Computed values

Ba2 Rh9 Sc3 (001) surface (Immm) by DFT (r2SCAN) => surface energy σ 0.17 J m-2
Ge1 Si2 Zr1 (Cmcm) by DFT (r2SCAN) => energy above the lowest-energy combination of other phases 56 meV/atom, total DOS at the Fermi energy 0.20 per eV per atom
GdNbB4 (P6/mmm) by DFT (r2SCAN) => crystal density 7.70 g/cc, energy above the lowest-energy combination of other phases -47 meV/atom, atomisation energy per atom 6.62 eV/atom, total DOS at the Fermi energy 0.15 per eV per atom
Heusler Rh2MnGe (110) surface by PET-MAD (on structures that it relaxed, not DFT) => MLIP activation barrier E_a for CH4 dissociation from the gas phase at MLIP-optimized geometries 0.08 eV, ΔE‡(CH4* dissociation, MLIP//MLIP) 0.37 eV
Ga1 Nb1 O6 Pb1 (P312) by hybrid DFT (HSE06) => calculated E_g (direct) 2.95 eV
Au1 Sb1 Te1 (C2/c) by r2SCAN+rVV10 => crystal density 9.09 g/cc, energy above the lowest-energy combination of other phases -38 meV/atom, atomisation energy per atom 3.16 eV/atom
Tl2CuPS4 (C222) by rev-vdW-DF2 => crystal density 6.01 g/cc, energy above the lowest-energy combination of other phases 49 meV/atom
B1 Co1 (P6_3/mmc) by DFT (r2SCAN) => mean atomic volume 8.0 Å³ per atom; vs experimental value: B1 Co1 (Pnma): volume 7.86 Å³/atom (diffraction)